Simulation summary

* Cs3LuF6 (Fm-3m), on the lattice of Cs3ScF6: PBE0 calculated E_gap 8.4 eV
* CoPt2Ni5 (I4/mmm): DFT-PBEsol E_form 0.0 eV atom⁻¹
* ordered Mg0.25Zn0.75S (R3m): PET-MAD-S 1.6 (machine-learned potential) E_form -1.2 eV atom⁻¹
* CoPtIr2Si5 (P3m1): r2SCAN+rVV10 DOS near E_F (about ±0.2 eV) 0.396 states/eV per atom
* Zn3HgSe2Te2 (Amm2), on the lattice of Cd3HgSe2Te2: DFT-PBEsol calculated E_gap 0.0 eV
* MoReS4 (P-6m2): revTPSS DOS near E_F (about ±0.2 eV) 0.524 states/eV per atom, spin polarisation of the electronic states near the Fermi level 19.31 %, maximum local spin moment 0.398 μ_B
* ordered Mg0.5Hg0.5S0.25Te0.75 (P3m1): TPSSh calculated lowest direct band-gap energy E_dir 0.317 eV
* Hf3Mo2C2N3 (R3m): hybrid DFT (HSE06) DOS near E_F (about ±0.2 eV) 0.327 states/eV per atom
* Co2CrGaO6 (R3), -1.6% biaxial strain in the (0001) plane: hybrid DFT (HSE06) total magnetic moment per atom 0.3 μB per atom
* ScBiO4 (Cmmm), -0.5% biaxial strain in the (010) plane: hybrid DFT (HSE06) lattice constant a 6.687 Å, unit cell dimension b 7.003 Å, lattice constant c 3.255 Å, ρ 6.928 g/cm³, mean nearest-neighbour distance 2.072 Å, shortest O–neighbor distance in the first coordination shell 2.037 Å
* Sr3PbH2 (Cmcm): hybrid DFT (HSE06) calculated E_gap 0.5 eV
* γ′-Co4N, +2.25% biaxial strain in the (001) plane, other dimensions held: GAM total magnetic moment per atom 1.4 μB per atom
* LiNbRuSi (F-43m): SG4 (remark: without LO-TO splitting) highest optical phonon frequency at Γ 476 cm-1
* Ca2PbBiO6 (R3), -1% biaxial strain in the (10-10) plane: DFT (r2SCAN) lattice constant c 14.88 Å, ρ 6.775 g/cm³, mean nearest-neighbour distance 2.197 Å, shortest Pb–neighbor distance in the first coordination shell 2.159 Å, longest Pb bond length in the first coordination shell 2.275 Å, ε_zz (z normal to the (10-10) plane) 0.926 %
* BeMgGe2As4 (I-42m): DFT (r2SCAN) ρ 4.495 g/cm³, mean nearest-neighbour distance 2.345 Å, lattice constant a 5.628 Å, lattice constant c 11.15 Å, mean Mg-site bond distance (CN = 4) 2.539 Å
* ordered K0.5Na0.5Mg0.5Cd0.5Bi (Pmm2): r2SCAN+SOC (remark: doubtful: it includes the strain energy of another functional's geometry) E_form -0.5 eV atom⁻¹
* Pt5Ag (P4/mmm): hybrid DFT (HSE06) E_form 0.0 eV atom⁻¹
* BaAgAsO4 (P-42c): DFT (r2SCAN) ρ 4.308 g/cm³, mean nearest-neighbour distance 1.926 Å, lattice constant a 5.751 Å, lattice constant c 8.953 Å, mean As-site bond distance (CN = 4) 1.703 Å
* TiNb3S4Se4 (P3m1), at 6 GPa: r2SCAN+D3(BJ) (remark: doubtful) DOS near E_F (about ±0.4 eV) 0.370 states/eV per atom
* Ni2AgPb (I4/mmm): DFT-PBEsol DOS near E_F (about ±0.4 eV) 0.638 states/eV per atom, energy per atom referenced to the I4/mmm structure 0.65 meV per atom
* Mn2Au5 (C2/m), no spin: SCAN+rVV10 average volume per atom 16 A^3/atom [experiment: Mn2Au5 (C2/m): volume 16.67 Å³/atom (diffraction)]
* In3Ga5Se5S3 (P3m1): PBEsol+D3(BJ) (remark: doubtful: it includes the strain energy of another functional's geometry) E_form -0.5 eV atom⁻¹
* HBr3 (P21/m): HSE06+BSE binding energy of the lowest Q = 0 exciton 1.193 eV, optical gap (lowest bright exciton) 0.861 eV
* Bi2SbS2 (C2/m), +1.5% biaxial strain in the (001) plane: DFT (r2SCAN) strain energy per atom 1.981 meV per atom, average in-plane stress (σ_xx + σ_yy)/2 (tensile > 0) 0.729 GPa